Simulation summary

[LDA] silicon, (001) facet, 10.9 Å thick hydrogen-passivated film: ionization energy = 5.1 eV
[r2SCAN+rVV10] stibnite antimony sulfide, two-dimensional (2D) nanosheet, 3 monolayers: ionization energy = 5.6 eV
[LDA] ordered In₀.₅Ga₀.₅Se [No. 160], two-dimensional (2D) nanosheet, 1 monolayer (remark: doubtful): ionization energy = 6.1 eV
[HSE06@PBE] ordered BiSbSe₁.₅Te₁.₅, neutral Vac_Se (next to 3 Bi and 3 Sb) in a sheet, 20 atoms per supercell: ionization energy = 5.4 eV
[PBEsol+D3(BJ)] Sb2Se3 [Pnma], sheet, 2 layers: ionization energy = 5.1 eV; vs lab value: Sb2Se3 (orthorhombic, Pbnm setting, Pnma): ionisation energy 5.13 eV ((100) face, XPS valence band edge and secondary electron cut-off)
[PBE] AlBN₂ [No. 160], (112̄0) facet, 14.2 Å thick (remark: doubtful: the cells may differ in a second way, such as a distortion that only some of them made, so their differences needn't come from the stated change): ionization energy = 4.8 eV
[LAK] CdF2, sheet: ionization energy = 9.3 eV
[PBEsol] Ce₂ZrO₆ [No. 164], (101̄0) facet, 13.2 Å thick: ionization energy = 5.5 eV
[PBEsol+D3(BJ)] Si₂CGe [No. 156], (112̄0) facet, 3.5 Å thick: ionization energy = 4.6 eV
[PBE+D3] Sr₂Bi [No. 139], (100) facet, 5.0 Å thick: ionization energy = 2.2 eV
[LDA] sinoite (disilicon dinitride oxide), (010) facet, 8.3 Å thick: ionization energy = 6.8 eV
[HSE06@PBE] wurtzite magnesium oxide, (101̄0) facet, 5.7 Å thick: ionization energy = 6.9 eV; vs lab value: MgO (Fm-3m): ionisation energy 6.7 eV (MIES)
[PBEsol] wurtzite cadmium selenide [No. 186], (101̄0) facet, 14.9 Å thick: ionization energy = 5.7 eV; vs lab value: CdSe (P63mc): ionisation energy 6.6 eV (photoemission threshold)
[HSE06@PBE] ordered AlP₀.₈As₀.₂ [No. 82], (100) facet, 8.7 Å thick: ionization energy = 5.7 eV
[PBE] hafnium diselenide [No. 194], two-dimensional (2D) nanosheet, 2 monolayers: ionization energy = 6.1 eV
[PBE+D3(BJ)] ZrSn₃Se₈ [No. 164], two-dimensional (2D) nanosheet, 2 monolayers: ionization energy = 6.0 eV
[HSE06@PBE] ordered AlIn₀.₅Ga₀.₅O₃ [No. 164], (101̄0) facet, 5.4 Å thick: ionization energy = 7.5 eV
[HSE06] magnesium selenide, (112̄0)-oriented film, thickness ~8 Å, S replacing the outermost Se atoms: ionization energy = 7.0 eV
[HSE06@PBE] BiSbSeTe₂ [No. 12], two-dimensional (2D) nanosheet, 2 monolayers: ionization energy = 5.2 eV
[PBE0@PBE] AlGa3Te4, sheet: ionization energy = 5.7 eV
[PBE+D3(BJ)] ordered SnSe₀.₂₅S₁.₇₅ [No. 156], two-dimensional (2D) nanosheet, 1 monolayer (remark: doubtful): ionization energy = 6.5 eV
[r2SCAN] MgCoO₂ [No. 31], (100) facet, 8.2 Å thick (remark: not the ground state): ionization energy = 4.0 eV
[LDA] CNH6F [R3m], sheet, 3 layers (remark: doubtful): ionization energy = 8.1 eV
[PBEsol] ordered GeS₀.₅Se₀.₅, neutral S_Se in a sheet, 36 atoms per supercell: ionization energy = 4.4 eV